Calculated properties

Compound; Space group; Case; Functional; Result; observed
Pd2Au5AgHg; P-1; ordered P-1 structure with 0% unlike-atom pairs; DFT-r2SCAN; "density of states N(E) averaged over approximately EF ± 0.4 eV 0.315 states/eV per atom; configurational energy (Cm ordering taken as zero) 0.006 meV per atom"; -
Hf3Ru2Ni; P4/mmm; -; AM05; density of states N(E) averaged over approximately EF ± 0.4 eV 0.642 states/eV per atom; -
Ca2Pd6Ga; C2/m; -; DFT-r2SCAN; "unit-cell edge length a 9.709 Å; b lattice parameter 5.663 Å; c lattice constant 6.106 Å; crystal density 8.061 g cm⁻³; mean distance to the closest neighbouring atom 2.587 Å; lattice parameter β (conventional cell) 104.6 °"; -
rhombohedral Bi; R-3m; -1.5% uniaxial strain along [11-20]; DFT-PBEsol; mean atomic volume 34 Å3/atom; unstrained Bi (R-3m): volume 35.38 Å³/atom (diffraction)